Simulation summary

CdCl2-type nickel dichloride was studied in r2SCAN+U+rVV10, where its maximum on-site magnetic moment equals 1.67 Bohr magnetons, its magnetization equals 0.00 T and its energy advantage of parallel spin alignment over the best alternative arrangement equals -1 meV per magnetic atom. Experiment gives NiCl2 (R-3m) an ordered moment of 2.11 μB (for Ni). Within r²SCAN, FeGeSn2 (Cmcm) is found to have a maximum on-site magnetic moment of 2.20 Bohr magnetons, a magnetization of 0.00 T, an absolute spin polarisation at the Fermi level of 0.00 % and an energy advantage of parallel spin alignment over the best alternative arrangement of -90 meV per magnetic atom. Within r2SCAN+U, LiO3W (Pnma) is found to have a maximum on-site magnetic moment of 0.42 Bohr magnetons, a magnetization of 0.00 T and an energy advantage of parallel spin alignment over the best alternative arrangement of -16.5 meV per magnetic atom. CaLi3MnN3 (R-3) was studied in r²SCAN, where its maximum on-site magnetic moment equals 1.62 Bohr magnetons, its magnetization equals 0.00 T and its energy advantage of parallel spin alignment over the best alternative arrangement equals -93 meV per magnetic atom.